We ran r²SCAN+rVV10 on C9H18N4O6 (P1, no. 1) and found that its volume is 8.3 Å3/atom. In experiments on C9H18N4O6 (P1), the volume is 8.77 Å³/atom (293 K, diffraction).
We ran r²SCAN on ScPd (Cmcm, no. 63) and found that its volume is 18.6 Å3/atom. Experimentally, ScPd (Pm-3m) has a volume of 17.69 Å³/atom (diffraction).
When CsTlCl3 (I4/m, no. 87) is calculated with r²SCAN+rVV10, the volume is 33.5 Å3/atom.
When PtZn2Ga (C2/m) is calculated with r²SCAN, the volume is 15.5 Å3/atom.
We ran r²SCAN on Zr4CoAg (P4/mcc) and found that its volume is 19.9 Å3/atom.
We ran r²SCAN on Pd8InSb2 (Cm, no. 8) and found that its volume is 17.0 Å3/atom.
When Ag2Au8Si (Imm2) is calculated with r²SCAN, the volume is 17.7 Å3/atom.
We ran r²SCAN on Ti5Rh6Cu (Immm) and found that its volume is 14.4 Å3/atom.
We ran r²SCAN on Ca3Pt7Si4 (C2/m) and found that its volume is 17.0 Å3/atom.
We ran r²SCAN+rVV10 on RbNaCeCl6 (P-31c, no. 163) and found that its volume is 32.6 Å3/atom.
We ran r²SCAN+U on V4O7F5 (P1) and found that its volume is 12.2 Å3/atom.
When C13H13ClN4O (P-1) is calculated with r²SCAN+rVV10, the volume is 9.5 Å3/atom.
When Tl2TcF6 (P-3m1, no. 164) is calculated with r²SCAN, the volume is 16.5 Å3/atom.
When Mn3O2F4 (C2, no. 5) is calculated with r²SCAN+U, the volume is 11.7 Å3/atom.
We ran r²SCAN on Hf3Ru5B2 (P4/mbm) and found that its volume is 13.9 Å3/atom.
When Ca3Pd2Sb2 (Pbcm, no. 57) is calculated with r²SCAN, the volume is 24.3 Å3/atom.
We ran r²SCAN on Sc2NiSe (Cmcm) and found that its volume is 18.6 Å3/atom.
We ran r²SCAN+rVV10 on Rb2VTe3 (P-1, no. 2) and found that its volume is 39.8 Å3/atom.
We ran r²SCAN+rVV10 on C8H8Cl2CoN2S2 (C2/c, no. 15) and found that its volume is 12.3 Å3/atom. Experimentally, C8H8Cl2CoN2S2 (C2/c) has a volume of 12.97 Å³/atom (293 K, diffraction).
We ran r²SCAN+U on W2O2(PO4)(P2O7) (P2_1/c, no. 14) and found that its volume is 15.6 Å3/atom.
We ran r²SCAN+rVV10 on SrNiSb (P-6m2, no. 187) and found that its volume is 24.9 Å3/atom.
We ran r²SCAN+rVV10 on KBeMnTe3 (Cmcm, no. 63) and found that its volume is 27.9 Å3/atom.
We ran r²SCAN on Ag2CmO4 (C2/c, no. 15) and found that its volume is 13.2 Å3/atom.
We ran r²SCAN on La2Pd3PtGa4 (P-4m2, no. 115) and found that its volume is 19.6 Å3/atom.